At the PBEsol level, Cs2CaCl2I2 (I4/mmm, tetragonal) shows a conduction-band effective mass of 0.46 m_0.

According to HSE06, Pt2Pd3 (I4/mmm, tetragonal) (+1.5% (110) biaxial strain) has a calculated band-gap energy of 0.0 eV.

At the r2SCAN level, SrCu2O3 (Cmmm, orthorhombic) (remark: without LO-TO splitting) shows a top zone-centre optical mode of 600 cm^-1.

At the HSE06 level, Nb2Fe3Sn2 (R3m, rhombohedral) shows a calculated minimum direct energy gap of 1.425 eV and a m_h* (harmonic average over directions) of 1.495 m_0.

At the rSCAN level, SnGeSi6 (P-42m, tetragonal) shows an average volume per atom of 22 Å³ per atom.

According to HSE06, K5H4Cl (Immm) (on the lattice of Rb5H4Cl) has a calculated band-gap energy of 4.4 eV.

According to N12-SX, Ba2IrH5 (I4mm, tetragonal) has a calculated band-gap energy of 0.8 eV.

At the r2SCAN level, Ba2AlIn3O8 (P3, trigonal) (remark: doubtful: the cell and its end members may not have kept one structure) shows a mixing energy relative to BaAl2O4 and BaIn2O4 in the P6322 structure of 12.43 meV per atom.

According to HSE06, BaSbO3 (R-3, rhombohedral) has an average volume per atom of 15 Å³ per atom.

According to HSE06, NaAg2TiF7 (Cm, monoclinic) has a calculated band-gap energy of 3.8 eV.

According to LDA, Bi2GaO4F (C2/m, monoclinic) has an average volume per atom of 13 Å³ per atom.

At the PBEsol level, RhCu2Al3 (P-3m1, trigonal) shows a bulk elastic modulus of 158 GPa.

According to r²SCAN+rVV10, MoO3-II (P21/m) (+4.5% biaxial strain in the (001) plane) has a softest optical mode frequency at q = 0 (negative if unstable) of 104.9 cm^-1.

At the PET-OMat-S (machine-learned potential) level, Mn4Co4BiSb3 (P-43m, cubic) shows a G_H of 42.75 GPa, a Young's modulus (Voigt–Reuss–Hill average) of 113.9 GPa, a c11 of 176.3 GPa, a c12 of 81.77 GPa, a c44 of 39.97 GPa and a Voigt-Reuss-Hill Poisson ratio ν_VRH of 0.332.

At the AM05 level, Ag5BrI4 (I4/mmm, tetragonal) (-1% (110) biaxial strain) shows an E_strained − E_unstrained of 1.363 meV per atom and a mean in-plane stress (negative in compression) of -0.833 GPa.

As measured, NiCu2Sn (Fm-3m) has a volume of 13.26 Å³/atom (diffraction). At the SOGGA level, NiCu2Sn (Amm2, orthorhombic) shows an average volume per atom of 13 Å³ per atom.